tetragonal SrIr$_2$Sb$_2$ [P4/nmm] | DFT-r2SCAN (remark: the magnetic order is undecided) | maximum local magnetic moment 0.27 Bohr magnetons | magnetization 0.03 T | spin polarization ratio at the Fermi energy (absolute value) 24 % | energy by which FM order is favored over the best competing order 0.0 meV per magnetic atom
rhombohedral Ti$_3$VRu [R3m] | DFT-r2SCAN | maximum local magnetic moment 1.50 Bohr magnetons | magnetization 0.00 T | spin polarization ratio at the Fermi energy (absolute value) 0.00 % | energy by which FM order is favored over the best competing order -19 meV per magnetic atom
cubic Ni$_3$TeO$_6$ [Ia$\bar{3}$] | DFT-r2SCAN | maximum local magnetic moment 1.63 Bohr magnetons | magnetization 0.00 T | energy by which FM order is favored over the best competing order -8 meV per magnetic atom; vs measured: Ni3TeO6 (R3): ordered moment 2.03 μB (for Ni, neutron powder diffraction)
tetragonal GeVO$_4$ [I4$_1$md] | r²SCAN+U | maximum local magnetic moment 0.82 Bohr magnetons | magnetization 0.00 T | energy by which FM order is favored over the best competing order -2 meV per magnetic atom
L12 TaCo3 [Pm-3m] | DFT-r2SCAN | maximum local magnetic moment 0.84 Bohr magnetons | magnetization 0.45 T | spin polarization ratio at the Fermi energy (absolute value) 92 % | energy by which FM order is favored over the best competing order 25 meV per magnetic atom
delafossite AgCrO2 [R-3m] | DFT-r2SCAN | maximum local magnetic moment 2.40 Bohr magnetons | magnetization 0.00 T | energy by which FM order is favored over the best competing order -13 meV per magnetic atom
KCo4Te4 [Amm2] | DFT-r2SCAN | maximum local magnetic moment 2.09 Bohr magnetons | magnetization 0.00 T | energy by which FM order is favored over the best competing order -8 meV per magnetic atom
Cr3Co2SiN [Fd-3m] | DFT-PBEsol (remark: the magnetic order is undecided) | maximum local magnetic moment 0.73 Bohr magnetons | magnetization 0.00 T | spin polarization ratio at the Fermi energy (absolute value) 0.00 % | energy by which FM order is favored over the best competing order -1 meV per magnetic atom